GGA-PBE run on La2Ir2I (lanthanum iridium iodide) (P63/mmc) finished: C33 = 73.33 GPa, C44 = 18.15 GPa, ν (Hill average) = 0.332, longitudinal sound speed in the polycrystalline material = 3.197 km s⁻¹, transverse acoustic velocity vT in polycrystalline form = 1.605 km s⁻¹, θD from the mean sound velocity = 173.8 K
PBE+D3(BJ) run on S5 Se3 W4 (Pm), (001) plane strained biaxially by +0.5% finished: a = 5.567 Å, unit-cell parameter b = 3.215 Å, lattice parameter c = 12.38 Å, density = 8.486 g/cm³, average nearest-neighbour interatomic distance = 2.442 Å, shortest center-to-vertex distance in the Se coordination polyhedron = 2.525 Å
PET-OMat-S (machine-learned potential) run on rutile (titanium dioxide), (001) plane strained biaxially by -3% (remark: without LO-TO splitting) finished: maximum zone-center phonon frequency (no LO-TO splitting) = 823 cm^-1 [experimental value: unstrained TiO2 (rutile, P42/mnm): highest zone-centre phonon 826 cm⁻¹ (single crystal, B2g mode)]
r²SCAN+rVV10 run on 1T-HfSe2 (P-3m1), +1.2% shear strain between [11-20] and [0001] finished: directional harmonic mean hole mass ⟨1/mh*⟩⁻¹ = 0.394 m_0
GGA-PBE run on orthorhombic platinum silicide, (001) plane strained biaxially by -1.5% finished: density of states within about 0.2 eV of the Fermi energy = 0.254 states/eV per atom, E_strain = 5.953 meV atom⁻¹, average in-plane normal stress (+ tensile, − compressive) = -4.050 GPa
SevenNet-l3i5+D3(BJ) (machine-learned potential) run on InGaSe2 (indium gallium selenide) (R3m) finished: C44 = 7.06 GPa
DFT-LDA run on zirconium monosulfide (P4/nmm), (001) plane strained biaxially by -1.5% finished: a = 3.506 Å, lattice parameter c = 5.426 Å, density = 6.137 g/cm³, average nearest-neighbour interatomic distance = 2.555 Å, shortest center-to-vertex distance in the Zr coordination polyhedron = 2.555 Å, longest Zr bond length in the first coordination shell = 2.761 Å [experimental value: unstrained ZrS (P4/nmm): a = 3.55, c = 6.31 Å (diffraction)]
GGA-PBE run on C1 N1 Ni2 (P4/mmm) finished: bulk elastic modulus = 250 GPa